{"compound": "tetragonal TiCu2Pt2 intermetallic", "space_group": "I4/mmm", "method": "rev-vdW-DF2", "density of states within about 0.2 eV of the Fermi energy [states/eV per atom]": 0.688}
{"compound": "tetragonal TaNbWMo intermetallic", "space_group": "I4/mmm", "method": "OFR2", "density of states within about 0.4 eV of the Fermi energy [states/eV per atom]": 0.723, "energy relative to the composition-weighted average of Ta2WMo and Nb2WMo in their P4/mmm forms [meV per atom]": -0.755}
{"compound": "Ga5P3Sb2", "space_group": "Imm2", "method": "PET-OMAD-S (machine-learned potential)", "average volume per atom [Å^3/atom]": 23.1}
{"compound": "tetragonal CsRbMg2Bi2 intermetallic", "space_group": "P4mm", "method": "LDA", "m_e* [mₑ]": 0.07}
{"compound": "tetragonal AgBO2", "space_group": "I-42d", "method": "G0W0+BSE", "binding energy of the lowest zero-momentum exciton [eV]": 0.451, "index of refraction at 589 nm (excitons included)": 2.067}
{"compound": "MgZnSe2", "space_group": "P-4m2", "system": "+0.75% biaxial strain in the (001) plane", "method": "PBEsol", "average volume per atom [Å^3/atom]": 24.3}
{"compound": "RuRhPt4Al6", "space_group": "I4/mmm", "method": "HSE06", "remark": "without LO-TO splitting", "top zone-centre optical mode [1/cm]": 383}
{"compound": "L12 Ti3Al", "space_group": "Pm-3m", "method": "PBEsol", "average volume per atom [Å^3/atom]": 16.1, "experiment": "Ti3Al (P63/mmc): volume 16.72 Å³/atom (300 K, diffraction)"}
{"compound": "trigonal TiSi3C4", "space_group": "P3m1", "method": "WC", "remark": "doubtful: it includes the strain energy of another functional's geometry", "formation enthalpy [eV per atom]": -0.19}
{"compound": "β-B2O3", "space_group": "Cmc2_1", "method": "PBEsol", "calculated direct band gap [eV]": 8.719}
{"compound": "rhombohedral GaAl6N4As3", "space_group": "R3m", "method": "HSE06", "remark": "doubtful: it includes the strain energy of another functional's geometry", "formation enthalpy [eV per atom]": -0.53}
{"compound": "tetragonal SnBiO2Br", "space_group": "I4mm", "method": "r2SCAN+rVV10", "formation enthalpy [eV per atom]": -1.42}
{"compound": "hexagonal NbB2", "method": "HISS", "average volume per atom [Å^3/atom]": 9.0}
{"compound": "rhombohedral strontium barium sulfide SrBa3S4", "space_group": "R-3m", "method": "SevenNet-0 (machine-learned potential)", "remark": "without LO-TO splitting", "top zone-centre optical mode [1/cm]": 235}
{"compound": "MnRu2Bi", "space_group": "Fm-3m", "method": "r2SCAN+rVV10", "density of states within about 0.2 eV of the Fermi energy [states/eV per atom]": 0.663, "average v_F [10⁵ m/s]": 3.298, "spin polarisation in the vicinity of the Fermi level [%]": 81.92, "maximum site-projected spin moment [μB]": 3.912}
{"compound": "orthorhombic molybdenum vanadium silicide Mo2VSi6", "space_group": "C222", "method": "PBEsol", "formation enthalpy [eV per atom]": -0.58}